{"compound": "Au₇Rb₃", "space_group": "#65", "method": "DFT-r2SCAN", "calculated bandgap energy [eV]": 0.00}
{"compound": "manganese orthovanadate (Mn₃V₂O₈)", "space_group": "#64", "lab value": "ordered moment 4 μB (for Mn, 3.04 K, neutron powder diffraction)", "method": "DFT-r2SCAN", "largest atom-resolved magnetic moment [Bohr magnetons]": 4.04, "saturation magnetic polarisation J_s [T]": 0.00, "min(E_non-FM) − E_FM [meV per magnetic atom]": -33}
{"compound": "La₃Sb₅O₁₂", "space_group": "#217", "system": "point defect Sn(Sb)", "method": "r2SCAN, against HSE06's band edges", "donor level below the CBM [eV]": 2.60, "acceptor energy level E_A measured from the top of the valence band [eV]": 1.71, "deepest defect transition level, from the nearer of the VBM and CBM [eV]": 1.71}
{"compound": "YFe4Si2", "space_group": "Pnnm", "system": "(211) surface", "method": "DFT-r2SCAN", "surface energy σ [J/m²]": 1.98}
{"compound": "RhNi₃Ca₂", "space_group": "#166", "method": "r2SCAN+rVV10", "modulus of elasticity in shear [GPa]": 52, "Young's modulus (Y) [GPa]": 136}
{"compound": "Zn₄Au", "space_group": "#87", "method": "DFT-r2SCAN", "modulus of elasticity in shear [GPa]": 21, "Young's modulus (Y) [GPa]": 59}
{"compound": "tetragonal Nb₄N₃", "method": "DFT-r2SCAN", "surface energy γ of the lowest-energy face in its most stable termination [J/m²]": 1.76, "work function ϕ of the energetically favoured termination of the easiest-to-form crystal face [eV]": 3.10}
{"compound": "Fe3Ni", "space_group": "P4/mmm", "method": "DFT-r2SCAN", "calculated bandgap energy [eV]": 0.00}
{"compound": "YGe₂", "space_group": "#65", "system": "(010) surface", "method": "RPBE", "E_ad of N using RPBE [eV]": -0.05}
{"compound": "W2N3", "space_group": "Cm", "system": "(021) surface", "method": "DFT-r2SCAN", "surface energy σ [J/m²]": 2.52}
{"compound": "AlCdAsSe", "space_group": "#160", "system": "(112̄6) surface", "method": "r2SCAN+rVV10", "surface energy σ [J/m²]": 0.35}
{"compound": "AlZr₃C", "space_group": "#63", "method": "DFT-PBEsol", "net spin moment [Bohr magnetons per atom]": 0.00}
{"compound": "Sn₂Mg₅K", "space_group": "#71", "method": "DFT-r2SCAN", "atomic volume [Å³ per atom]": 27.4}
{"compound": "BiHoS₃", "space_group": "#161", "method": "r2SCAN+rVV10", "modulus of elasticity in shear [GPa]": 22, "Young's modulus (Y) [GPa]": 61}
{"compound": "Bi₂O₆S", "space_group": "#15", "system": "point defect Znᵢ", "method": "the study of a defect (r2SCAN, against HSE06's band edges)", "defect formation energy at mid-gap under the most favorable growth conditions [eV]": 2.56, "energy to form the interstitial from its elemental reservoir at a mid-gap Fermi level [eV]": 1.18}
{"compound": "Nb₂₄ErLa₇O₇₂", "space_group": "#1", "method": "DFT-HSE06", "remark": "4f levels left out", "calculated bandgap energy [eV]": 3.47}